Calculated properties

r2SCAN+D3(BJ)-ATM gives CaBiO₃ (space group No. 146) (at a pressure of 15 GPa) a total (electronic + ionic) dielectric constant of 15.3. HISS predicts that SiGeC₂ (space group No. 40) has a DOS within ~0.4 eV of E_F of 0.183 states/eV per atom and a Γ-point frequency of the computational cell's topmost phonon branch of 1302 cm-1. DFT (PBEsol) gives YMn₂Zn (space group No. 160) a DOS within ~0.2 eV of E_F of 0.817 states/eV per atom, a mean Fermi speed of 2.462 10⁵ m/s, an isotropic shear modulus μ (Hill approximation) of 48.68 GPa, a VRH-averaged elastic modulus E of 122.3 GPa, an elastic modulus C11 of 153.2 GPa and an elastic modulus C12 of 33.74 GPa. DFT (r2SCAN) gives FeB-type TiSi (space group No. 62) a DOS within ~0.2 eV of E_F of 0.276 states/eV per atom, an isotropic shear modulus μ (Hill approximation) of 105.5 GPa, a VRH-averaged elastic modulus E of 257.9 GPa, a Poisson's ratio ν_H in the Hill approximation of 0.223, a longitudinal sound speed in the polycrystalline material of 8.320 km/s and an aggregate shear-wave velocity V_S of 4.968 km/s. In experiments on it, the Young's modulus is 264 GPa (polycrystal, nanoindentation at 50 mN). DFT (PBEsol) predicts that ScTiMn₄ (space group No. 216) ((111) plane strained biaxially by -1%) (remark: without LO-TO splitting) has a highest phonon wavenumber at q = 0 (without LO–TO splitting) of 377 cm-1. BEEF-vdW predicts that KGaGe (space group P63/mmc) (on the lattice of KGaSi) (remark: without LO-TO splitting) has a highest phonon wavenumber at q = 0 (without LO–TO splitting) of 278 cm-1. r2SCAN-L predicts that Cs₂NaRhF₆ (space group No. 225) has an atomic volume of 16.5 Å3/atom. DFT (r2SCAN) predicts that Na₃ReO₄ (space group No. 121) has a lowest zone-center optical phonon frequency (negative if imaginary) of 110.9 cm-1, a one-third of the trace of the high-frequency dielectric tensor of 3.157 and a n_avg (long-wavelength limit, mean over directions) of 1.777. GFN1-xTB (tight binding) predicts that Cu₂ZnCl₄ (space group No. 111) has a lowest zone-center optical phonon frequency (negative if imaginary) of 64.87 cm-1. DFT (r2SCAN) predicts that HgBe₃S₂Se₂ (space group No. 25) has a computed E_gap of 1.84 eV. TASK predicts that MgCdZnTe₃ (space group No. 1) has an electron band mass of 0.20 m_0. DFT (PBEsol) gives TaRuNiCu (space group No. 47) ((001) plane strained biaxially by -0.8%) (remark: without LO-TO splitting) a highest phonon wavenumber at q = 0 (without LO–TO splitting) of 263 cm-1.